Computed values

When Ti2Ge (P63/mmc) is calculated with r²SCAN, the density ρ is 5.96 g/cm3, the decomposition energy (negative if stable) is 62 meV/atom, the cohesive energy per atom is 5.01 eV/atom and the total density of states (TDOS) at EF is 0.08 per eV per atom.
When the (112) surface of Ga16Ge8TeS7 (I-4) is calculated with r²SCAN, the surface energy is 0.74 J m-2.
We ran r²SCAN+rVV10, against HSE06's band edges on interstitial H in MgHg2CdTe4 (I-42m) and found that its depth of the defect's deepest level from the nearer band edge is 0.03 eV, its donor depth below Ec is 0.03 eV, its acceptor energy level EA measured from the top of the valence band is 1.08 eV and its defect formation energy of interstitial hydrogen in the +1 charge state for EF at the top of the valence band is 0.87 eV.
We ran r²SCAN+rVV10 on full-Heusler LiIrGa₂ and found that its particle elongation (Gibbs–Wulff construction) is 1, its flatness of the crystal's equilibrium form is 1, its average surface energy of the equilibrium crystal shape is 1.261 J m-2, its E_f of a 5 nm nanoparticle is -0.389 eV/atom and its Wadell sphericity of the Wulff polyhedron is 0.95.
We ran r²SCAN on the (110) ε-dititanium nitride surface (No. 136) and found that its Ead of H using r²SCAN is -1.30 eV, its OH adsorption energy (r2SCAN) is -3.134 eV and its ΔE(H*) − ΔE(OH*) computed with r2SCAN is 1.84 eV.
When the (213) PbZrO₄ surface (No. 88) is calculated with r²SCAN, the surface energy is 1.12 J m-2.
We ran the study of doping limits (r²SCAN, against HSE06's band edges) on BiGa₂Se₄ (No. 126) and found that its n-type Fermi-level pinning position below the conduction band edge is 0.63 eV.
We ran HSE on SrTa2O6 (Pnma) and found that its calculated band gap is 4.91 eV. In experiments on SrTa2O6 (Pnma), the band gap is 4.4 eV (powder, diffuse-reflection absorption spectroscopy).
We ran the study of doping limits (r²SCAN, against HSE06's band edges) on NdMoBO6 (P21/c) and found that its n-type Fermi-level pinning position below the conduction band edge is 0.72 eV.
When GdCu₆O₈Cl (No. 225) is calculated with r²SCAN+U (remark: the magnetic order is undecided), the largest atomic magnetic moment is 6.84 μB, the μ0M is 0.18 T, the spin polarization ratio at the Fermi energy (absolute value) is 100 % and the energy of the lowest non-ferromagnetic order relative to the ferromagnetic state is -2 meV per magnetic atom.
We ran r²SCAN on Sc₃CuN (No. 74) and found that its compression modulus is 117 GPa.
We ran r²SCAN+rVV10 on CaPdF₄ (No. 140) and found that its net magnetic moment μ is 0.00 μB/atom.
When Sr4CaO5 (I4/m) is calculated with r²SCAN, the compression modulus is 97 GPa.
We ran r²SCAN+rVV10 on Sc₄TaN₅ (No. 12) and found that its average volume per atom is 11.0 Å³/atom.
We ran a learned potential (on structures that it relaxed and DFT didn't) on MnIr4 (I4/m) (ion: Ir, by: vacancy, directions: 1) and found that its Em(V_Ir) along the lowest-barrier path (MLIP) is 2.24 eV.
We ran r²SCAN with spin-orbit coupling on CaHfN₂ (No. 166) and found that its r2SCAN Rashba fraction of the CBM spin texture is 0.00 % and its r2SCAN VBM valley splitting is 0.000 meV.
When the (001) Nd₂SiS surface (No. 141) is calculated with RPBE, the DFT (RPBE) adsorption energy for C* is 4.03 eV.
We ran r²SCANh on stannite copper cadmium tin sulfide (No. 121) and found that its calculated minimum direct energy gap is 0.98 eV, its density ρ is 4.77 g/cm3 and its decomposition energy (negative if stable) is -13 meV/atom. Experimentally, it has a band gap of 1.41 eV and a density of 4.77 g/cm³ (tetragonal, calculated from X-ray cell).
We ran HSE on MgGaO(BO₃) (No. 62) and found that its calculated band gap is 5.29 eV.
When Mg₂AgAl (No. 225) is calculated with r²SCAN, the net magnetic moment μ is 0.00 μB/atom.
We ran r²SCAN+rVV10 on BaPdSb₂ (No. 63) and found that its compression modulus is 63 GPa.
When the (201) surface plane of calcium ferrite (CaFe₂O₄) (slab: large) is calculated with r²SCAN, the Ead of H using r²SCAN is -1.259 eV.
We ran optB86b-vdW on Sn4TeS3 (Pm) and found that its density ρ is 5.43 g/cm3 and its decomposition energy (negative if stable) is 38 meV/atom.
We ran r²SCAN on the (0001) palmierite-type Ba₃Nb₂O₈ surface (atoms: as cut) and found that its ionisation potential from a semi-local functional is 3.92 eV and its electron affinity χ from a semilocal functional is -1.35 eV.